Calculated properties

Crystal	Symmetry	Case	Method	Remark	net magnetization [μB/atom]	lab value
Mn1 Pb1 Sc1	No. 129	-	r2SCAN meta-GGA	-	1.28	-
MnAl	P4/mmm	+3% uniaxial strain along [110], other dimensions held	OFR2	-	1.22	-
MnCo3	P63/mmc	+2% biaxial strain in the (0001) plane	r2SCAN meta-GGA	-	2.26	unstrained Co0.75Mn0.25 (alloy, Fm-3m): saturation moment per atom 0.5 μB (magnetisation)
Ba2PdNiSb2	P-6m2	+2.4% biaxial strain in the (0001) plane	HISS	doubtful: the cells may be in different spin or electronic states, so their differences needn't come from the stated change	0.20	-
Ag1 Co4 Pd1	No. 216	-	TPSS	-	1.24	-
Mn2AlB2 MAB phase	Cmmm	-	WC	-	0.12	-
Al3 Au1 Pr1	No. 107	-	LDA+U	-	0.48	-
α-oxygen	No. 12	C2/m symmetry prior to optimization	rVV10+SOC	-	1.00	-
Ir2CoPt	P4mm	spins parallel	WC	-	0.37	-
Co4 Fe2 Mn1 Pt2	No. 156	-1% (0001) biaxial strain	HSE06 hybrid DFT	doubtful: the cells may be in different spin or electronic states, so their differences needn't come from the stated change	2.02	-
Ba1 Co4 O8 Sr1	No. 162	-	DFT-LDA	not the ground state	0.51	-
S2 Se6 Sn3 V1	No. 156	-	rev-vdW-DF2	-	0.09	-
Cr1 Cu1 In2 S4	No. 38	-	HSE06 hybrid DFT	-	0.62	-
MnPd4Pt	C2/m	-	mTASK	-	0.00	-
ReO3-type iron trifluoride	No. 221	++−− spin pattern	OFR2	-	0.00	-
As4 Mn1 Rh3	No. 6	-	MS-PBEl	-	0.25	-